Computed values

According to r2SCANh, double perovskite Ba2MgWO6 (space group Fm-3m) (on the r2SCAN structure) has a calculated direct gap E$_g$^dir of 4.18 eV.
Experiment gives Cl3 In1 (C2/m) a = 6.415, b = 11.09, c = 6.292 Å (229.99 K, X-ray diffraction, on the paper's own axes). According to LAK, monoclinic Cl3 In1 (space group C2/m) has a lattice constant a of 6.538 Å, a length of lattice vector b of 11.267 Å, a cell parameter along the c axis of 6.269 Å and a unit cell parameter beta of 109.81 degrees.
At the vdW-DF3-opt2 level, orthorhombic Ge1 P4 Rb4 Se12 (space group Pca2$_1$) shows an E$_{form}$ of -0.53 eV/atom.
Experimentally, CuInO2 (R-3m) has a volume of 13.60 Å³/atom (diffraction). According to vdW-DF-cx, 3R-CuInO$_2$ has a volume of 13.7 A^3/atom.
Experiment gives Sc (P63/mmc) a = 3.31, c = 5.26 Å (hcp, 298 K). According to BEEF-vdW, hcp Sc (space group P63/mmc) has a lattice constant a of 3.298 Å and a cell parameter along the c axis of 5.226 Å.
Experimentally, O2 Th1 (Fm-3m) has a shear modulus of 96.9 GPa (fluorite, 298 K, extrapolated to zero porosity), a Young's modulus of 250 GPa (298 K, isotropic average from single-crystal elastic constants), a Poisson's ratio of 0.28 (fluorite, 298 K), a C11 of 367 GPa (cubic, single crystal, 298 K) and a C12 of 111.6 GPa (fluorite, single crystal, 300 K, time-domain Brillouin scattering). At the vdW-DF3-opt2 level, cubic O2 Th1 (space group Fm$\bar{3}$m) shows a shear modulus of a randomly oriented polycrystal of 92.3 GPa, an E$_{iso}$ of 239 GPa, a Poisson's ratio (polycrystalline average) of 0.297, a stiffness matrix element C11 of 360 GPa, a stiffness matrix element C12 of 115 GPa and a stiffness matrix element C13 of 115 GPa.
When AgGaSe2 (I-42d) is measured, the formation enthalpy is -239.4 kJ/mol (298 K, EMF). According to B3LYP, chalcopyrite AgGaSe$_2$ has an E$_{form}$ of -0.60 eV/atom.
At the RPBE level, rhombohedral Fe2 O4 Yb1 (space group R$\bar{3}$m) shows a m$_{spin}$(Yb) of 0.47 Bohr magnetons, a m$_{spin}$(Fe) of 3.39 Bohr magnetons and a m$_{spin}$(O) of 0.17 Bohr magnetons.
At the rVV10 level, chalcopyrite CuGaTe2 (space group I-42d) shows a volume of 28.8 A^3/atom.
According to vdW-DF-cx, D03 Fe$_3$Ga (space group Fm$\bar{3}$m) has a bulk modulus K of 197 GPa.
At the r2SCAN0 level, BaTm2ZnO5 (space group Pnma) (remark: of the electrons alone, at long wavelengths) shows a refraction index of 1.94 and a linear birefringence of 0.0113.
Experimentally, Br5 Pb2 Rb1 (I4/mcm) has a volume of 32.05 Å³/atom (diffraction). According to PBEsol, tetragonal Br5 Pb2 Rb1 (space group I4/mcm) has a volume of 31.8 A^3/atom.
Experiment gives Th3Si2 (P4/mbm) a formation enthalpy of -284.9 kJ/mol (tetragonal, 298 K). At the MACE-MPA-0 (a learned potential that was trained on PBE), at its own relaxed structure and not DFT's level, Th3Si2 (space group P4/mbm) shows an E$_{form}$ of -0.66 eV/atom.
At the r2SCAN0 level, LiSrAlF$_6$ (LiSAF) shows a stiffness matrix element C33 of 110 GPa, a stiffness matrix element C44 of 47.7 GPa and a stiffness matrix element C66 of 34.0 GPa.
Experimentally, MnAs (P63/mmc) has a formation enthalpy of -59.9 kJ/mol (powder). At the PBE0 level, hexagonal MnAs shows an E$_{form}$ of -0.40 eV/atom.
In the lab, YAl3(BO3)4 (R32) shows a Debye temperature of 820 K (calorimetric, approximate value, from 1.5-25 K data, specific heat). According to SCAN, huntite-type YAl$_3$(BO$_3$)$_4$ has a longitudinal sound speed of 9.39 km s⁻¹, a shear wave velocity of 4.95 km s⁻¹ and a Debye temp. of 784 K.